Simulation summary

Li3Pb in Fm-3m by r²SCAN → volume 19 Å³/atom; vs observed: volume 18.69 Å³/atom (diffraction)
MnBC in P-6m2, hexagonal by PBE → density 5.229 g/cm³, mean distance to the nearest neighbour 1.884 Å, lattice constant a 2.774 Å, lattice constant c 3.704 Å, mean distance from the Mn site to its 18 nearest neighbours 2.557 Å
CdZn3S4 in Amm2 by PBE → hole mass (harmonic mean over directions) 0.367 m_e
In3Al3N5P in P3m1, trigonal, (0001) in-plane biaxial strain of +0.75% by r²SCAN0 → theoretical smallest direct gap 0.683 eV
intermetallic W5Mo2 in Fmmm, orthorhombic, +3.6% uniaxial deformation along [010], cell otherwise fixed by r²SCAN → density of states within about 0.2 eV of the Fermi level 0.476 states/eV per atom, uniaxial stress, positive in tension 16.24 GPa
HfSiC2 in Cm, monoclinic, [010], [100] shear strain component = +4.5% by PBEsol → mean electron effective mass 0.55 m_e
scandium gallium aluminum nitride ScGaAl2N4 in P3m1, trigonal by GW (G₀W₀@PBE) → theoretical band gap 4.2 eV
Cu2SSe in P3m1, trigonal, under an applied pressure of 10 GPa by PET-OMat-S (machine-learned potential) → volume 17 Å³/atom
tungsten molybdenum oxide W2MoO9 in P4/mmm, tetragonal by PET-OMat-S (machine-learned potential) → bulk modulus 211 GPa
GaB3N3P in Pmm2 by r²SCAN+D3(BJ) → mean electron effective mass 0.58 m_e
SbNbTe4, atomically thin sheet by PBEsol → density of states within about 0.2 eV of the Fermi level 0.587 states/eV per atom
LiAg2Bi in Fm-3m by SevenNet-l3i5 (machine-learned potential) → lowest optical phonon at the zone centre (negative if imaginary) 59.68 cm⁻¹
intermetallic IrCu2Al3 in Fmm2, orthorhombic by SevenNet-l3i5 (machine-learned potential) (remark: doubtful: it relaxed to a cell whose proportions differ from the given one's by over 8%; without LO-TO splitting) → highest zone-center phonon frequency 371 cm-1
SeS2 in C2, monoclinic, (010) in-plane biaxial strain of -1% by r²SCAN+rVV10 → volume 25 Å³/atom
InSbSeTe2, atomically thin sheet by PBE+D3(BJ) (remark: doubtful) → electron affinity 4.3 eV
intermetallic LiPd in P-6m2, hexagonal, (10-10) in-plane biaxial strain of +3% by PBEsol → density of states within about 0.2 eV of the Fermi level 0.345 states/eV per atom, mean Fermi velocity 7.297 10⁵ m/s, energy relative to the unstrained cell 10.61 meV/atom, mean in-plane stress, positive in tension 4.151 GPa
calcium cadmium zinc oxide CaCd2ZnO4 in Cm, monoclinic by PBE → formation energy -1.6 eV/atom
CdSiP2 in P3m1, trigonal by LDA → formation energy 0.0 eV/atom; vs observed: CdSiP2 (I-42d): formation enthalpy -108.8 kJ/mol
GeSi5 in P-6m2, hexagonal by GFN1-xTB (tight binding) → volume 22 Å³/atom
indium gallium antimonide In3GaSb4 in R3m, rhombohedral by PET-OMAD-S (machine-learned potential) → lowest optical phonon at the zone centre (negative if imaginary) 28.84 cm⁻¹
In2GaSb2As in Imm2, orthorhombic by PBEsol → volume 30 Å³/atom
YSc2In2N5 in Cm, -2% biaxial strain in the (001) plane by LDA → theoretical band gap 1.0 eV
ScInO3 in R-3, +1% biaxial strain in the (0001) plane, other dimensions held by PBEsol → mean distance to the nearest neighbour 2.085 Å, shortest distance from In to its first shell of neighbours 2.195 Å, longest distance from In to its first shell of neighbours 2.203 Å
barium zirconium titanium oxide Ba2ZrTiO6 in P4/mmm, tetragonal, initial symmetry Pmm2 by PBEsol (remark: doubtful: it includes the strain energy of another functional's geometry) → formation energy -3.3 eV/atom